First-principles data

| formula | symmetry | system | theory | remark | result | expt. |
|---|---|---|---|---|---|---|
| Ge<sub>2</sub>Ru<sub>2</sub>Sr | I4/mmm, No. 139 | - | DFT-PBEsol | - | resistivity at 300 K 28.0 μΩ cm | - |
| IrLi | Pm-3m, No. 221 | - | DFT (r2SCAN) | - | volume 11.8 Å³ per atom | IrLi (P-6m2): volume = 13.36 Å³/atom (diffraction) |
| LiSrN | P42/mmc | - | DFT (r2SCAN) | - | density 3.34 g/cm³; energy above competing phases -15 meV/atom; cohesive energy 3.33 eV/atom | - |
| elpasolite AlF<sub>6</sub>K<sub>2</sub>Li | - | - | r²SCAN+rVV10 | - | static dielectric constant 6.4 | - |
| monoclinic RbSO2F | Cm, #8 | - | DFT (r2SCAN) | - | formation energy -1.89 eV per atom | - |
| Mg<sub>2</sub>PbPd<sub>5</sub> | P4/mmm, No. 123 | - | DFT (r2SCAN) | - | volume 16.4 Å³ per atom | - |
| scheelite-type silver perrhenate | - | - | r²SCAN, averaged at 300 K | - | mean hole mass 3.65 mₑ | - |
| BF<sub>6</sub>Na<sub>3</sub> | P2<sub>1</sub>/m, No. 11 | - | r²SCAN+rVV10 | - | volume 11.8 Å³ per atom | - |
| Li3AuO2 | Fmmm | - | DFT (r2SCAN) | - | density 5.73 g/cm³; energy above competing phases 84 meV/atom; cohesive energy 3.81 eV/atom | - |
| Na3PO4 | Pmn21 | - | r²SCAN, of the electrons alone, at long wavelengths | - | birefringence 0.004; refractive index 1.475 | Na3PO4 (P-421c): refractive index = 1.508 (at 589 nm, greatest principal value) |
| monoclinic tungsten diphosphide | - | - | DFT (r2SCAN) | - | net magnetic moment 0.00 μB per atom | - |
| HgO<sub>8</sub>TeV<sub>2</sub> | P-4, No. 81 | - | DFT (r2SCAN) | - | density 4.21 g/cm³; energy above competing phases 62 meV/atom; cohesive energy 4.64 eV/atom | - |
| dysprosium oxytelluride (Dy<sub>2</sub>O<sub>2</sub>Te) | I4/mmm, No. 139 | - | derived from HSE06 and from r²SCAN's bands with HSE06's correction to the gap (with spin-orbit coupling) | 4f levels left out | calculated band gap with spin-orbit coupling 1.70 eV | - |
| ZrICl | P21/m | - | HSE06+D3 | - | calculated least direct gap 0.83 eV; density 5.53 g/cm³; energy above competing phases 84 meV/atom | - |
| Cl<sub>2</sub>MgO<sub>2</sub>Sr<sub>2</sub> | I4/mmm, No. 139 | - | r²SCAN+rVV10 | - | mean electron effective mass 0.51 electron masses | - |
| GePdTi | Pnma, No. 62 | - | DFT (r2SCAN) | - | width of the hyperbolic range of photon energy 0.00 eV; chroma C* 2; lightness L* 78; redness a* 0.00; yellowness b* 2; share of sunlight that a flat surface absorbs 43 % | - |
| K3Cl2F5 | P-3m1 | - | hybrid DFT (HSE06) | - | electronic permittivity 1.95; lowest optical vibration at Γ -5 cm⁻¹; highest vibration at Γ, with the longitudinal shift 603 cm⁻¹ | - |
| GaZr | I4<sub>1</sub>/amd, No. 141 | - | anisotropic Eliashberg theory in PBEsol | - | superconducting temperature by anisotropic Eliashberg theory 0.0 K | - |
| AuBiLi<sub>2</sub> | F-43m, No. 216 | - | r²SCAN+rVV10 | - | net magnetic moment 0.00 μB per atom | - |
| InMo<sub>6</sub>Se<sub>8</sub> Chevrel phase | - | - | DFT (r2SCAN) | - | energy above competing phases 32 meV/atom; states at Fermi level 0.63 per eV per atom | - |
| CuRb<sub>2</sub>S<sub>4</sub>Ta | Fddd, No. 70 | temperature: 300, bands: hse06, carriers: holes, doping: 19 | strained cells' stresses (r²SCAN) | - | longitudinal modulus, as AMSET was given it 32 GPa | - |
| t-sodium thioantimonate | - | - | r²SCAN+rVV10 | - | density 2.92 g/cm³; energy above competing phases -20 meV/atom; cohesive energy 3.26 eV/atom | - |
| Lu2Ir2Al | Immm | - | DFT-PBEsol | - | density 13.44 g/cm³; states at Fermi level 0.44 per eV per atom | - |
| BeLa<sub>2</sub>O<sub>4</sub> | Pnma, No. 62 | - | DFT (r2SCAN) | - | electronic permittivity by r2SCAN 3.74 | - |
| Br<sub>5</sub>HIZr<sub>2</sub> | Amm2, No. 38 | - | DFT (r2SCAN) | - | ratio of the highest to the middle plasma frequency in r2SCAN 10.7 | - |
| Cu<sub>2</sub>ISr<sub>2</sub> | P-6m2, No. 187 | - | DFT-PBEsol | - | phonon-limited resistivity at 300 K along the best direction 13.18 μΩ cm; ratio of the highest to the lowest resistivity by direction 134.15; phonon-limited resistivity at 77 K by Ziman's formula 3.92 μΩ cm; rise of the phonon-limited resistivity with temperature at 300 K 0.35 % per K; Drude lifetime of the electrons at 300 K 18.3 fs; plasma energy in PBEsol 3.68 eV | - |
| indium monoselenide (InSe) | I4/mcm, No. 140 | - | hybrid DFT (HSE06) | - | calculated band gap 0.40 eV | InSe (rhombohedral, R3m): band gap = 1.32 eV (indirect) |
| As<sub>4</sub>Mn<sub>2</sub>Sr<sub>2</sub>Th | R-3m, No. 166 | - | DFT (r2SCAN) | - | largest atomic moment 4.09 μB; magnetisation 0.00 T; lead of parallel spins over the best other order -280 meV per magnetic atom | - |
| LuO<sub>2</sub>Tl | R-3m, No. 166 | - | DFT (r2SCAN) | - | formation energy -2.56 eV per atom | - |
| Cu<sub>2</sub>NaS<sub>2</sub> | R3m, No. 160 | wavelength: 633, thickness: 10 | DFT (r2SCAN) | - | redness a* -7; yellowness b* 4; chroma C* 8; share of sunlight that a flat surface absorbs 58 %; transmittance of daylight through a film 10 nm thick 85 %; width of the hyperbolic range of photon energy 0.86 eV | - |
| KPt<sub>2</sub>S<sub>3</sub> | R-3m, No. 166 | - | DFT (r2SCAN) | - | net magnetic moment 0.00 μB per atom | - |
| zinc metasilicate ilmenite | - | - | a calculation of effective masses (r²SCAN on HSE06's structure, without spin-orbit coupling) | - | hole mass in the lightest direction 2.07 mₑ; hole mass in the heaviest direction 4.92 mₑ; holes' distance to the next band at their edge 0.16 eV; electrons' least distance to the next band, among the states near their edge 3.18 eV; holes' least distance to the next band, among the states near their edge 0.00 eV | - |